First-principles data

## ordered Sr0.5Ca0.5HfO3 in Fm-3m, No. 225
PBEsol results
remark: without LO-TO splitting
highest optical phonon frequency at Γ: 883 cm-1

## WMoO6 in P4mm
MACE-MPA-0 (machine-learned potential) results
remark: without LO-TO splitting
highest optical phonon frequency at Γ: 964 cm-1

## NiC3P4 in I-42m, No. 121
MACE-MPA-0 (machine-learned potential) results
remark: without LO-TO splitting
highest optical phonon frequency at Γ: 435 cm-1

## ReFePdNi5 in P4/mmm, No. 123
MACE-MPA-0 (machine-learned potential) results
remark: without LO-TO splitting
highest optical phonon frequency at Γ: 234 cm-1

## La3YTi4O12 in Im-3m, No. 229
PET-OMat-S (machine-learned potential) results
remark: without LO-TO splitting
highest optical phonon frequency at Γ: 656 cm-1

## Pb6SeS2Te3 in P31m, No. 157
PBEsol results
remark: without LO-TO splitting
highest optical phonon frequency at Γ: 177 cm-1

## YAlN2 in R-3m, No. 166
PET-MAD-S 1.6 (machine-learned potential) results
remark: without LO-TO splitting
highest optical phonon frequency at Γ: 690 cm-1

## V2CN in P4/mmm, No. 123
PET-OMat-S (machine-learned potential) results
remark: without LO-TO splitting
highest optical phonon frequency at Γ: 632 cm-1

## D03 triiron aluminide
PET-OMat-S (machine-learned potential) results
remark: without LO-TO splitting
highest optical phonon frequency at Γ: 353 cm-1

## ordered Mg0.5Zn0.5O in R3m, No. 160, biaxially strained by -2.25% in the (10-10) plane
PBEsol results
remark: without LO-TO splitting
highest optical phonon frequency at Γ: 560 cm-1

## ordered Sr0.5Ba0.5HfO3 in Fm-3m, No. 225
MACE-MPA-0 (machine-learned potential) results
remark: without LO-TO splitting
highest optical phonon frequency at Γ: 794 cm-1

## ordered Ga0.25Al0.75N in P-4m2, No. 115, biaxially strained by -1.2% in the (110) plane
CHGNet 0.3.0 (machine-learned potential) results
remark: without LO-TO splitting
highest optical phonon frequency at Γ: 738 cm-1

## NbWSe4 in P-6m2, -2.4% biaxial strain in the (0001) plane
PBE+D3(BJ) results
remark: without LO-TO splitting
highest optical phonon frequency at Γ: 327 cm-1

## TaMoN in R3m, No. 160
PBE results
remark: without LO-TO splitting
highest optical phonon frequency at Γ: 602 cm-1

## MoSi2-type Hf2Cu, +1.6% biaxial strain in (001), no Poisson relaxation
SevenNet-l3i5 (machine-learned potential) results
remark: without LO-TO splitting
highest optical phonon frequency at Γ: 145 cm-1

## Ti2CoPtSi2 in P21/m, No. 11
SevenNet-0 (machine-learned potential) results
remark: without LO-TO splitting
highest optical phonon frequency at Γ: 379 cm-1

## ZrSSe, isolated sheet, in the SnSSe lattice
PBE results
remark: without LO-TO splitting
highest optical phonon frequency at Γ: 303 cm-1

## B1 scandium(III) nitride, biaxially strained by +4.5% in the (001) plane
LDA results
remark: without LO-TO splitting
highest optical phonon frequency at Γ: 397 cm-1
measured: ScN (Fm-3m): highest zone-centre phonon = 340.7 cm⁻¹ (film, spectroscopic ellipsometry)

## wurtzite zinc monoxide in P63mc, No. 186, uniaxially strained by -1.5% along [11-20]
PBEsol results
remark: without LO-TO splitting
highest optical phonon frequency at Γ: 534 cm-1
measured: ZnO (P63mc): highest zone-centre phonon = 552 cm⁻¹ (the silent B1 mode, at 10 K, by inelastic neutron scattering, on a single crystal)

## SrPbAsBr in Pmm2, No. 25
PBE+D3(BJ) results
remark: without LO-TO splitting
highest optical phonon frequency at Γ: 180 cm-1

## LiPbAlBi2 in Pmmm
PET-OMAD-S (machine-learned potential) results
remark: doubtful: it relaxed to a cell whose proportions differ from the given one's by over 8%; without LO-TO splitting
highest optical phonon frequency at Γ: 312 cm-1

## MgFeF4 in Cmmm, No. 65, ε = -2.25% along [001], all other strain components zero
PET-OMat-S (machine-learned potential) results
remark: without LO-TO splitting
highest optical phonon frequency at Γ: 497 cm-1

## La3Si2N3O4 in Immm, No. 71
PET-OMAD-S (machine-learned potential) results
remark: without LO-TO splitting
highest optical phonon frequency at Γ: 930 cm-1

## GaAl2BBi4 in P3m1, No. 156
SevenNet-0 (machine-learned potential) results
remark: without LO-TO splitting
highest optical phonon frequency at Γ: 327 cm-1